Computed values

formula, symmetry, case, experiment, functional, remark, result
Li2ZnBr4, I-4, -, Li2ZnBr4 (Pnma): volume = 24.79 Å³/atom (diffraction), hybrid DFT (HSE06), -, volume 28.0 Å³/atom
CaOSZn, P63mc, +1.5% uniaxial strain parallel to [11-20], -, SCAN+rVV10, -, volume 17.2 Å³/atom
Cd2Mg3S2Te3, R3m, -, -, HISS, -, volume 29.7 Å³/atom
AsIn5P2Sb2, R3m, -, -, PET-MAD-S 1.6 (machine-learned potential), -, elastic constant C44 22.28 GPa; Poisson's ratio (Hill average) 0.299; Vickers hardness (empirical estimate) 3.677 GPa; longitudinal speed of sound in a polycrystal 3.994 km/s; transverse speed of sound in a polycrystal 2.138 km/s; elastic Debye temperature 229.4 K
cesium palladium chloride (CsPdCl3), C2/m, -, -, DFT (r2SCAN), -, volume 33.1 Å³/atom
ordered Zn0.5Hg0.5S, Pmn21, -, -, DFT (PBEsol), -, hole mass (harmonic mean over directions) 0.175 m_e; shear modulus (Hill average) 15.82 GPa; Young's modulus (Hill average) 43.26 GPa; highest zone-centre vibration of the computed cell 324.8 cm⁻¹; energy of mixing from ZnS and HgS in the P42/mnm structure 32.88 meV/atom; Poisson's ratio (Hill average) 0.368
B20 NiSi, P213, -1.2% uniaxial strain along [111], -, DFT (r2SCAN), -, lowest optical phonon at the zone centre (negative if imaginary) 120.8 cm⁻¹
Li2HgTe2, I4/mmm, -, -, DFT (PBEsol), -, median energy of the optical transitions 3.810 eV
BiI2LaO2, P4mm, -, -, r2SCAN-L, -, hole mass (harmonic mean over directions) 0.800 m_e
ordered Mg0.25Cd0.75Se, R3m, -, -, hybrid DFT (HSE06), -, computed band gap 1.82 eV
Co-Ni compound CoNi2, I4/mmm, +1% isotropic strain within the (001) plane, -, PBEsol+DMFT, -, largest lasting moment of a d shell in the paramagnet 1.146 μB; largest instantaneous moment of a d shell 1.711 μB; mass enhancement of the quasiparticles 2.555
As4Se3, R-3m, at 1.5 GPa, -, r2SCAN+D3(BJ), without LO-TO splitting, highest zone-center phonon frequency 284 cm-1
AlB2N3, P-4m2, -, -, Hartree-Fock, -, computed band gap 11.00 eV
Mg-Dy-Al-Pb compound MgDyAlPb2, P3m1, -, -, HISS, -, density of states within about 0.2 eV of the Fermi level 0.551 states/eV per atom; spin polarisation near the Fermi level -48.47 %; largest spin moment on one atom 4.195 μB
Ta2TiIr, Fm-3m, -, -, mBEEF, -, density of states within about 0.2 eV of the Fermi level 0.640 states/eV per atom; mean Fermi velocity 4.211 10⁵ m/s
FMgS, C2/m, -, -, hybrid DFT (HSE06), -, computed smallest direct gap 1.457 eV
Al3As3GaSb, R3m, -, -, DD-RSH-CAM, -, computed band gap 1.30 eV
gallium aluminum phosphide (Ga5AlP6), P31m, -, -, hybrid DFT (HSE06), doubtful: it includes the strain energy of another functional's geometry, formation energy -0.55 eV/atom
Ta-V-Mn-Ga compound TaVMn4Ga2, I4/mmm, -, -, MACE-MPA-0 (machine-learned potential), -, lowest optical phonon at the zone centre (negative if imaginary) 119.5 cm⁻¹
KNa2O4P, I-42m, -, -, PBEsol+D3(BJ), -, volume 13.2 Å³/atom
Ta3Ru, Pm-3n, -, -, hybrid DFT (HSE06), -, computed band gap 0.00 eV
Nb-Ni-Rh-Al compound Nb2NiRh3Al6, I4mm, -, -, PET-OMat-S (machine-learned potential), -, volume 14.4 Å³/atom
ordered InSe0.25S0.75, Cm, +1% isotropic strain within the (100) plane, -, r2SCAN+D3(BJ), -, computed band gap 0.89 eV
lithium niobium osmium germanide (LiNbOsGe), F-43m, -, -, DFT (r2SCAN), -, volume 14.3 Å³/atom